| formula | symmetry | case | observed | functional | remark | result |
|---|---|---|---|---|---|---|
| tetragonal NiCaO2 | #123 | - | - | GGA-PBEsol | - | n at 193 nm 1.740; imaginary refractive index (193 nm) 0.818 |
| Sr2Pt4Si3 | I-4m2 | - | - | LAK | - | n at 193 nm 1.448; imaginary refractive index (193 nm) 1.572 |
| monoclinic Ba2GeS3 | #15 | - | - | rSCAN | doubtful | n at 193 nm 1.853 |
| rhombohedral ReCaF6 | #148 | - | - | GGA-PBEsol | doubtful | n at 193 nm 1.577 |
| orthorhombic HfS5 | #63 | - | - | r²SCAN+D3(BJ) | - | n at 193 nm 2.261; imaginary refractive index (193 nm) 1.818 |
| tetragonal HfCdF6 | #123 | under biaxial strain of -0.75% in the (001) plane | - | GGA-PBEsol | - | n at 193 nm 1.658; imaginary refractive index (193 nm) 0.202 |
| YLuH2O2S2 | Pm | +2.4% biaxial strain in the (001) plane | - | SCAN | doubtful | n at 193 nm 2.231 |
| monoclinic NbTaS4 | #10 | - | - | r²SCAN+rVV10 | - | n at 193 nm 2.430; imaginary refractive index (193 nm) 2.056 |
| tetragonal Ag8Ni | #139 | +6.75% shear, axes [001] and [100] | - | r²SCAN | doubtful: two programs disagree under PBEsol | n at 193 nm 0.980 |
| orthorhombic Au3Ge | #59 | - | - | r²SCAN | doubtful: two programs disagree under PBEsol | n at 193 nm 1.306 |
| orthorhombic RuCrP | #62 | 7.5 GPa | - | GGA-PBEsol | - | n at 193 nm 1.991; imaginary refractive index (193 nm) 2.061 |
| monoclinic Mg2GeO4 | #12 | - | Mg2GeO4 (Fd-3m): refractive index 1.769 (powder, at 589 nm, grain immersion in white light) | GGA-PBEsol | - | n at 193 nm 2.073; imaginary refractive index (193 nm) 0.420; isotropically averaged refractive index n(λ → ∞) 1.900 |
| Pd3Pb | Pm-3m | - | - | r²SCAN | doubtful: two programs disagree under PBEsol | n at 193 nm 1.187 |
| Ga4AlP5 | I-4m2 | at 6 GPa | - | DD-r²SCANH | doubtful | n at 193 nm 2.188 |
| tetragonal GaAl4N4As | #119 | - | - | r²SCAN | - | n at 193 nm 2.628 |
| rhombohedral AgSr2O2I | #166 | - | - | GGA-PBEsol | - | n at 193 nm 2.340; imaginary refractive index (193 nm) 1.245; isotropically averaged refractive index n(λ → ∞) 2.069; birefringence (n_e − n_o) -0.017 |
| SnC6Si | Amm2 | -2% uniaxial strain along [010] | - | r²SCAN+rVV10 | doubtful: the cells may differ in a second way, such as a distortion that only some of them made, so their differences needn't come from the stated change | n at 193 nm 1.038; imaginary refractive index (193 nm) 0.958 |
| tetragonal Cu3Mo2 | #129 | lattice parameters set to Ta2Cu3 values | - | GGA-PBEsol | - | n at 193 nm 0.984; imaginary refractive index (193 nm) 2.021 |
| orthorhombic HfGeO4 | #65 | under biaxial strain of -3.6% in the (100) plane | - | GGA-PBEsol | doubtful: two programs disagree under PBEsol | n at 193 nm 2.674 |
| Pt3AgIn2 | P4/mmm | - | - | r²SCAN | - | n at 193 nm 1.735; imaginary refractive index (193 nm) 1.981 |
| tetragonal Mo5W4Nb | #123 | - | - | GGA-PBEsol | - | n at 193 nm 0.942 |
| rhombohedral CsClF6 | #148 | - | - | r²SCAN | doubtful: two programs disagree under PBEsol | n at 193 nm 2.100; imaginary refractive index (193 nm) 0.015 |
| Pt2Cu3Au3 | Pm | Pm order with 33% unlike pairs | - | GGA-PBEsol | doubtful: two programs disagree under PBEsol | n at 193 nm 1.381 |
| SrPd3Cu2 | P6/mmm | - | - | GGA-PBEsol | doubtful: two programs disagree under PBEsol | n at 193 nm 1.035 |
| trigonal Hg5MgSeTe5 | #156 | -1.5% axial strain in the [1-100] direction | - | GGA-PBEsol | - | n at 193 nm 1.313; imaginary refractive index (193 nm) 2.115 |
| cubic Bi3Rh4Ti4As | #215 | - | - | HSE06 | doubtful: two programs disagree under PBEsol | n at 193 nm 1.780 |
| cubic AuGeSb | #216 | - | - | GGA-PBEsol | doubtful: two programs disagree under PBEsol | n at 193 nm 0.795 |
| tetragonal Ta5Nb3 | #123 | - | - | GGA-PBEsol | - | n at 193 nm 1.000; imaginary refractive index (193 nm) 2.971 |
| ZrPd5Ag2 | I4/mmm | - | - | r²SCAN | doubtful: two programs disagree under PBEsol | n at 193 nm 0.990 |
| cubic AlLiCs2H6 | #225 | - | - | GGA-PBEsol | - | n at 193 nm 1.367; imaginary refractive index (193 nm) 1.139; isotropically averaged refractive index n(λ → ∞) 2.037; birefringence (n_e − n_o) 0.000 |
| tetragonal Y3Mg2 | #123 | 4.5 GPa | - | GGA-PBEsol | doubtful | n at 193 nm 1.198 |
| SrPd3Au2 | P6/mmm | - | - | r²SCAN | doubtful: two programs disagree under PBEsol | n at 193 nm 1.232 |